Q: What does rVV10 give for ZrW$_2$O$_8$ (C2/m, no. 12) (remark: doubtful)?
A: The cell length a is 10.38 Å and the lattice parameter c is 5.691 Å.

Q: What does r²SCAN give for ZnAs (Pbca, no. 61) (under uniaxial strain of -2.4% in the [010] direction)?
A: The cell length a is 5.722 Å, the cell parameter along the b axis is 7.067 Å, the lattice parameter c is 7.597 Å, the mass density is 6.067 g/cm^3, the mean nearest-neighbour distance is 2.434 Å and the shortest As–X distance (X in the first shell) is 2.423 Å.
Experiment gives ZnAs (Pbca) a = 5.661, b = 7.277, c = 7.56 Å (100 K, diffraction, on the paper's own axes).

Q: What does r²SCAN give for Ba2Ag2In (Immm)?
A: The cell length a is 4.952 Å, the cell parameter along the b axis is 6.324 Å, the mass density is 6.363 g/cm^3 and the mean nearest-neighbour distance is 3.162 Å.

Q: What does r²SCAN give for TiMoN (P31m, no. 157)?
A: The cell length a is 5.120 Å, the lattice parameter c is 4.768 Å, the mass density is 7.263 g/cm^3 and the mean nearest-neighbour distance is 2.068 Å.

Task: estimate the r²SCAN result for L12 Fe$_3$Ga.
Answer: cell length a 3.642 Å, mass density 8.155 g/cm^3, mean nearest-neighbour distance 2.575 Å and average distance from Fe to its 12 nearest neighbors 2.575 Å
In the lab, it shows a = 3.679 Å (diffraction).

Q: What does r²SCAN give for LaCo$_3$Cu$_2$ (P6/mmm, no. 191)?
A: The cell length a is 4.980 Å, the lattice parameter c is 4.176 Å, the mass density is 8.199 g/cm^3, the mean nearest-neighbour distance is 2.569 Å and the average distance from Co to its 8 nearest neighbors is 2.512 Å.

Q: What does r²SCAN give for MgCdZnS$_3$ (P3m1, no. 156) (-3.6% (0001) biaxial strain)?
A: The cell length a is 3.835 Å, the lattice parameter c is 10.10 Å, the mass density is 3.850 g/cm^3, the mean nearest-neighbour distance is 2.382 Å, the shortest Cd–X distance (X in the first shell) is 2.492 Å and the longest Cd–X distance (X = first-shell neighbor) is 2.514 Å.

Task: estimate the r²SCAN result for CoBiS (Pmn21) (+0.75% biaxial strain in the (010) plane).
Answer: cell length a 3.715 Å, cell parameter along the b axis 4.950 Å, lattice parameter c 5.999 Å, mass density 9.029 g/cm^3, mean nearest-neighbour distance 2.386 Å and shortest Co–X distance (X in the first shell) 2.291 Å

Q: What does r²SCAN give for TaPO$_5$ (P4/nmm, no. 129) (external pressure of 10 GPa)?
A: The cell length a is 6.353 Å, the lattice parameter c is 3.897 Å, the mass density is 6.164 g/cm^3, the mean nearest-neighbour distance is 1.603 Å, the shortest O–X distance (X in the first shell) is 1.516 Å and the longest O–X distance (X = first-shell neighbor) is 1.819 Å.

Q: What does r²SCAN give for zinc-blende ZnSe (F-43m) (-3% uniaxial strain along [111])?
A: The cell length a is 5.638 Å, the mass density is 5.355 g/cm^3, the mean nearest-neighbour distance is 2.425 Å, the shortest Zn–X distance (X in the first shell) is 2.425 Å, the longest Zn–X distance (X = first-shell neighbor) is 2.447 Å and the average Poisson strain is 0.766 %.
Measurements on unstrained ZnSe (F-43m) find a = 5.668 Å (300 K) and a density of 5.266 g/cm³.

Task: estimate the HSE result for MgHgZnSe3 (P3m1) (-2% biaxial strain in the (11-20) plane).
Answer: cell length a 4.165 Å, lattice parameter c 10.08 Å, mass density 5.673 g/cm^3, mean nearest-neighbour distance 2.514 Å, shortest Se–X distance (X in the first shell) 2.442 Å and longest Se–X distance (X = first-shell neighbor) 2.635 Å

Task: estimate the r²SCAN result for Sc$_3$AlSi$_2$ (Immm, no. 71).
Answer: cell length a 3.871 Å, cell parameter along the b axis 4.072 Å, lattice parameter c 14.29 Å, mass density 3.215 g/cm^3, mean nearest-neighbour distance 2.738 Å and shortest Sc–X distance (X in the first shell) 2.759 Å

Q: What does GGA-PBEsol give for orthorhombic Ba$_2$In$_2$O$_5$?
A: The cell length a is 16.53 Å, the cell parameter along the b axis is 6.135 Å, the lattice parameter c is 5.955 Å, the mass density is 6.426 g/cm^3 and the mean nearest-neighbour distance is 2.208 Å.
Experimentally, Ba2In2O5 (Ima2) has a = 16.754, b = 6.105, c = 5.973 Å (diffraction, on the paper's own axes).

Q: What does r²SCAN give for W (Im$\bar{3}$m, no. 229)?
A: The cell length a is 3.168 Å, the mass density is 19.20 g/cm^3 and the mean nearest-neighbour distance is 2.744 Å.
In experiments on it, a = 3.17 Å (bcc) and the density is 19.2 g/cm³ (bcc).

Q: What does r²SCAN give for Cu$_2$HgSiSeTe$_3$ (Cm, no. 8) (under uniaxial strain of -3.6% in the [100] direction)?
A: The cell length a is 8.249 Å, the cell parameter along the b axis is 8.579 Å, the lattice parameter c is 7.184 Å, the mass density is 6.471 g/cm^3, the mean nearest-neighbour distance is 2.481 Å and the shortest Cu–X distance (X in the first shell) is 2.416 Å.

Q: What does r²SCAN give for K3GeSe3 (C2/m) (-3.6% biaxial strain in the (010) plane)?
A: The cell length a is 8.758 Å, the cell parameter along the b axis is 13.27 Å, the lattice parameter c is 8.168 Å, the mass density is 3.344 g/cm^3, the mean nearest-neighbour distance is 2.721 Å and the shortest Se–X distance (X in the first shell) is 2.352 Å.
When unstrained K3GeSe3 (phase not stated) is measured, the density is 3.21 g/cm³ (single crystal, calculated from X-ray cell).

Q: What does r²SCAN give for PdS (P4$_2$/mmc, no. 131)?
A: The cell length a is 3.496 Å, the lattice parameter c is 6.164 Å, the mass density is 6.103 g/cm^3, the mean nearest-neighbour distance is 2.330 Å and the average distance from S to its 4 nearest neighbors is 2.330 Å.
Measurements on PdS (P42/m) find a density of 6.6 g/cm³ (298 K).

Task: estimate the HSE result for MgO$_2$ (Pa$\bar{3}$, no. 205).
Answer: cell length a 4.834 Å, mass density 3.312 g/cm^3, mean nearest-neighbour distance 1.667 Å, shortest O–X distance (X in the first shell) 1.460 Å and longest O–X distance (X = first-shell neighbor) 1.460 Å
In the lab, it shows a density of 3.3 g/cm³. In the lab, MgO2 (Pa-3) shows a = 4.839 Å (nanostructure, powder XRD matched to a JCPDF card).

Task: estimate the r²SCAN result for Pt$_3$Cu$_2$ (R$\bar{3}$m, no. 166) (external pressure of 12 GPa).
Answer: cell length a 2.680 Å, lattice parameter c 32.15 Å, mass density 17.75 g/cm^3, mean nearest-neighbour distance 2.590 Å, shortest Cu–X distance (X in the first shell) 2.587 Å and longest Cu–X distance (X = first-shell neighbor) 2.680 Å

Task: estimate the r²SCAN result for BeZn4Se5 (I-4m2).
Answer: cell length a 3.926 Å, lattice parameter c 27.99 Å, mass density 5.121 g/cm^3 and mean nearest-neighbour distance 2.397 Å

Task: estimate the r²SCAN result for RbLiGeF$_6$ (P312, no. 149).
Answer: cell length a 5.132 Å, lattice parameter c 6.080 Å, mass density 3.341 g/cm^3 and mean nearest-neighbour distance 1.940 Å

Task: estimate the r²SCAN result for ZnTiN$_2$ (I$\bar{4}$2d, no. 122) (+3% (001) biaxial strain).
Answer: cell length a 4.720 Å, lattice parameter c 8.783 Å, mass density 4.794 g/cm^3, mean nearest-neighbour distance 1.966 Å, shortest Ti–X distance (X in the first shell) 1.932 Å and longest Ti–X distance (X = first-shell neighbor) 1.932 Å

Q: What does GGA-PBEsol give for SiC (Imm2, no. 44) (+1.5% (010) biaxial strain)?
A: The cell length a is 3.131 Å, the cell parameter along the b axis is 9.298 Å, the lattice parameter c is 4.569 Å, the mass density is 3.004 g/cm^3, the mean nearest-neighbour distance is 1.762 Å and the shortest Si–X distance (X in the first shell) is 1.924 Å.
In the lab, unstrained SiC (4H, P63mc) shows a density of 3.21 g/cm³.

Task: estimate the GGA-PBEsol result for AuAg$_2$Sn (P3m1, no. 156).
Answer: cell length a 3.030 Å, lattice parameter c 9.470 Å, mass density 11.72 g/cm^3 and mean nearest-neighbour distance 2.883 Å

Q: What does r²SCAN give for In$_3$GaAsSb$_3$ (Pm, no. 6)?
A: The cell length a is 7.759 Å, the cell parameter along the b axis is 4.488 Å, the lattice parameter c is 7.783 Å, the mass density is 5.554 g/cm^3, the mean nearest-neighbour distance is 2.674 Å and the angle β between the conventional lattice vectors a and c is 109.5 degrees.

Q: What does r2SCAN+D3(BJ) give for HfSn$_2$Se$_6$ (R$\bar{3}$, no. 148)?
A: The cell length a is 6.610 Å, the lattice parameter c is 18.81 Å, the mass density is 6.227 g/cm^3, the mean nearest-neighbour distance is 2.700 Å, the shortest Hf–X distance (X in the first shell) is 2.698 Å and the longest Hf–X distance (X = first-shell neighbor) is 2.698 Å.

Task: estimate the HSE result for In$_2$GaAlP$_4$ (Pm, no. 6) (under uniaxial strain of -2% in the [010] direction).
Answer: cell length a 7.004 Å, cell parameter along the b axis 3.938 Å, lattice parameter c 7.023 Å, mass density 4.104 g/cm^3, mean nearest-neighbour distance 2.405 Å and shortest Al–X distance (X in the first shell) 2.354 Å

Q: What does r²SCAN give for rock-salt InTe?
A: The cell length a is 6.229 Å, the mass density is 6.662 g/cm^3, the mean nearest-neighbour distance is 3.115 Å and the average distance from In to its 6 nearest neighbors is 3.115 Å.
Experimentally, it has a = 6.154 Å. Experimentally, InTe (tetragonal, I4/mcm) has a density of 6.29 g/cm³.

Q: What does r²SCAN give for TiBiSe2 (P-6m2)?
A: The cell length a is 3.557 Å, the lattice parameter c is 9.002 Å, the mass density is 6.983 g/cm^3 and the mean nearest-neighbour distance is 2.669 Å.

Q: What does GGA-PBEsol give for InGeTe2 (R-3m) (+1.5% biaxial strain in the (0001) plane)?
A: The cell length a is 4.331 Å, the lattice parameter c is 20.44 Å, the mass density is 6.640 g/cm^3, the mean nearest-neighbour distance is 2.999 Å, the shortest Te–X distance (X in the first shell) is 2.972 Å and the longest Te–X distance (X = first-shell neighbor) is 3.082 Å.

Q: What does r²SCAN give for SrSnTeO6 (P312)?
A: The cell length a is 5.319 Å, the lattice parameter c is 5.366 Å, the mass density is 5.430 g/cm^3 and the mean nearest-neighbour distance is 2.020 Å.

Q: What does r²SCAN give for Ca$_2$HgZnS$_4$ (R3m, no. 160)?
A: The cell length a is 4.179 Å, the lattice parameter c is 42.21 Å, the mass density is 3.701 g/cm^3 and the mean nearest-neighbour distance is 2.530 Å.